Simulation summary

fluorite CdF2 [Fm-3m]
functional: r2SCAN+rVV10
effective isotropic shear modulus μ: 35.7 GPa
isotropic modulus of elasticity E: 97.4 GPa
Poisson's ratio (polycrystalline average): 0.362
elastic constant C11: 196 GPa
elastic constant C12: 78.9 GPa
elastic constant C13: 78.9 GPa
measured: shear modulus = 33 GPa, Poisson's ratio = 0.36 (fluorite, 295 K, Hill average of single-crystal constants, ultrasonic pulse), C11 = 184 GPa (cubic), C12 = 66.2 GPa (fluorite, single crystal, 295 K)

rhombohedral TiF3
functional: OFR2
average volume per atom: 13.4 A^3/atom
measured: volume = 14.53 Å³/atom (diffraction)

cubic USi3 [#221]
functional: revTPSS
E_form: -0.50 eV per atom
measured: formation enthalpy = -130.6 kJ/mol, or -0.3384 eV/atom (298 K)

1T-ZrS2 [#164]
functional: revPBE+D3
low-frequency dielectric constant: 36.0
measured: static permittivity = 34.5 (CdI2 type, in the basal plane, 298 K, infrared reflectance)